{"compound": "SnZrBa₃O₆", "space_group": "#167", "method": "an independent-particle absorption spectrum (r²SCAN, shifted to HSE06's gap)", "calculated absorption onset relative to the band gap [eV]": 0.03, "birefringence value (Δn) at λ = 589 nm": 0.026, "n(589 nm)": 2.33}
{"compound": "Al₆Ga₆PdNd₄", "space_group": "#229", "method": "r2SCAN", "ρ [g/cm^3]": 6.28, "energy above the lowest-energy combination of other phases [meV/atom]": 79, "DOS at EF [per eV per atom]": 0.26}
{"compound": "Zr₃AlN₂", "space_group": "#194", "method": "r2SCAN", "electrical resistivity of a square nanowire 8 nm wide at 300 K (r2SCAN, with any SOC correction) [μΩ cm]": 83.6, "electron transport relaxation time τtr at 300 K (Drude model, r2SCAN, incl. any SOC correction) [fs]": 10.3, "phonon contribution to the resistivity at 77 K from Ziman's formula with the r2SCAN functional and any spin-orbit coupling (SOC) correction [μΩ cm]": 6.22, "ħω_p (r²SCAN) [eV]": 2.72, "temperature coefficient of the phonon-limited resistivity at 300 K (r2SCAN, with any spin-orbit correction) [% per K]": 0.419, "resistivity anisotropy ρ_max/ρ_min (r2SCAN, with any spin-orbit correction)": 1.14}
{"compound": "Ti₄BiGd₃O₁₄", "space_group": "#4", "method": "r²SCAN+U", "remark": "the magnetic order is undecided", "magnetization M [μB per atom]": 0.32}
{"compound": "CuPdTe2I", "space_group": "Pnma", "method": "r2SCAN", "ρ [g/cm^3]": 7.02, "energy above the lowest-energy combination of other phases [meV/atom]": 52, "E_coh per atom [eV atom⁻¹]": 2.99, "DOS at EF [per eV per atom]": 0.08}
{"compound": "rock-salt CrN", "space_group": "Fm-3m", "method": "r2SCAN", "mean atomic volume [Å3/atom]": 8.9, "experiment": "volume 8.92 Å³/atom (diffraction)"}
{"compound": "WAlO₄", "space_group": "#12", "system": "temperature: 300", "method": "HSE06", "lattice thermal conductivity along the c axis at 300 K (BTE, HSE06) [W/(m·K)]": 25.86}
{"compound": "GdMnCu4", "space_group": "F-43m", "method": "r2SCAN", "mean atomic volume [Å3/atom]": 15.0}
{"compound": "LaPr4Ga", "space_group": "P4/mmm", "method": "r2SCAN", "mean atomic volume [Å3/atom]": 33.7}
{"compound": "Zr₃CaS₆", "space_group": "#12", "method": "r²SCAN+rVV10", "incompressibility [GPa]": 55}
{"compound": "W₃Zn₂O₈", "space_group": "#186", "method": "r²SCAN+U", "ρ [g/cm^3]": 9.31, "energy above the lowest-energy combination of other phases [meV/atom]": 47}
{"compound": "Nb₂Bi₃LaPbO₁₁Te(001) surface", "space_group": "#11", "method": "r2SCAN", "surface energy γ [J/m2]": 0.57}
{"compound": "Ge₄Si₅O₁₈", "space_group": "#5", "method": "HSE06", "calculated Eg (direct) [eV]": 6.69}
{"compound": "Cu2Ti2SnO8", "space_group": "C2/m", "method": "r²SCAN+U", "frequency of the lowest-lying optic mode at the zone centre [1/cm]": 59}
{"compound": "ZrRbCsTe₃(100) surface", "space_group": "#14", "method": "r2SCAN", "surface energy γ [J/m2]": 0.17}
{"compound": "WSe₂", "space_group": "#12", "method": "r²SCAN+rVV10", "modulus of rigidity [GPa]": 28, "elastic modulus (E) [GPa]": 71, "experiment": "WSe2 (P63/mmc): Young's modulus 258.6 GPa (monolayer)"}
{"compound": "Hf₃Sc₂Si₃C", "space_group": "#193", "method": "r2SCAN", "incompressibility [GPa]": 135}
{"compound": "SnPb₃Ge₄Te₈(40-3) surface", "space_group": "#8", "method": "r²SCAN+rVV10", "surface energy γ [J/m2]": 0.38}
{"compound": "TiVTc4", "space_group": "P4/mmm", "method": "PBEsol", "ρ [g/cm^3]": 9.72, "energy above the lowest-energy combination of other phases [meV/atom]": 57, "DOS at EF [per eV per atom]": 0.68}
{"compound": "Ga₃YLa₂O₉", "space_group": "#158", "method": "r²SCAN, of the electrons alone, at long wavelengths", "birefringence": 0.062, "optical index n": 2.124}
{"compound": "Ba6SrCa2Al6O18", "space_group": "R-3m", "method": "HSE06", "calculated E_gap [eV]": 5.34}
{"compound": "Zn₂Mg₅Se₇(11-20) surface", "space_group": "#156", "method": "r²SCAN+rVV10", "surface energy γ [J/m2]": 0.74}
{"compound": "Ga₂In₂ZnO₇", "space_group": "#186", "method": "PBEsol", "magnetization M [μB per atom]": 0.00}
{"compound": "InPt₃Y₃Sb₂", "space_group": "#44", "method": "r²SCAN, with independent particles", "Im(ñ) of the film at 365 nm": 1.93, "film refractive index at 365 nm": 2.88}